Calculated properties

InAlGa2TeSe3 (space group Cm), +1.6% biaxial strain in the (100) plane | B1WC | computed electronic band gap 1.14 eV
GaAlAsSb (space group Pmm2) | OFR2 | computed electronic band gap 0.33 eV
GaBP2 (space group P3m1, no. 156), +2.4% biaxial strain in the (10-10) plane | HLE17 | computed electronic band gap 0.88 eV
In2Al5P3As4 (space group R3m, no. 160) | LC-ωPBE | computed electronic band gap 5.67 eV
SiH3I (space group Pmn21, no. 31), at 1.5 GPa | TASK | computed electronic band gap 4.49 eV
BSe (space group R-3m), +1.6% biaxial strain in the (0001) plane | DD-r²SCANH | computed electronic band gap 2.69 eV
W2SO5 (space group P4mm, no. 99) | PBE0 | computed electronic band gap 2.32 eV
Sc2AlSi2 (space group P4/mbm, no. 127) | HSEsol | computed electronic band gap 0.00 eV
Fe (space group Fm-3m) | r²SCAN (remark: doubtful) | computed electronic band gap 0.00 eV [experiment: Fe (Im-3m): band gap = 0 eV (a metal, no gap)]
Cs2KRbAu4Se4 (space group Imm2, no. 44) | GW (G₀W₀@r²SCAN) | computed electronic band gap 3.16 eV
D019 WCo3 (space group P63/mmc), +3% biaxial strain in the (10-10) plane, other dimensions held | optB88-vdW | computed electronic band gap 0.00 eV
Ag3Au2Zn (space group P4/mmm, no. 123) | r²SCAN | computed electronic band gap 0.00 eV
AlGe2Sb (space group I-42d, no. 122), -0.8% biaxial strain in the (001) plane | HISS | computed electronic band gap 1.03 eV
NaSr2InI2Br4 (space group P1, no. 1), at 1 GPa | PBEsol | computed electronic band gap 3.09 eV
sphalerite zinc telluride | LDA (VWN) | computed electronic band gap 0.99 eV [experiment: band gap = 2.2 eV (sphalerite)]
HgSiN2 (space group I-42d, no. 122) | r²SCAN | computed electronic band gap 0.96 eV
K3Ta2SbO9 (space group P-3m1, no. 164) | PBEsol | computed electronic band gap 3.12 eV
RhSn2 (space group Fm-3m), -1% biaxial strain in the (001) plane | HISS | computed electronic band gap 0.00 eV [experiment: unstrained RhSn2 (C16, I4/mcm): band gap = 0 eV (a metal, no gap)]
RbInO2 (space group R-3m), +1.5% uniaxial strain along [0001] | Hartree-Fock | computed electronic band gap 11.68 eV
rhombohedral boron nitride, -1% biaxial strain in the (0001) plane | LDA | computed electronic band gap 3.96 eV [experiment: unstrained BN (3-layer polytype, R3m): optical gap = 5.95 eV (8 K, micro-photoluminescence)]
CaAl2As2 (space group R-3m, no. 166), on the lattice of CaIn2As2 | r²SCAN | computed electronic band gap 0.51 eV
aluminum(III) oxide (Al2O3) (space group C2/m, no. 12) | evGW@r²SCAN | computed electronic band gap 8.19 eV [experiment: Al2O3 (α (sapphire), R-3c): band gap = 8.8 eV]
CaPdP (space group P63/mmc) | HSE06 | computed electronic band gap 0.00 eV
MoN (space group P63/mmc), at 6 GPa | optB86b-vdW | computed electronic band gap 0.00 eV [experiment: MoN (P63mc) at ambient pressure: band gap = 0 eV (a metal, no gap)]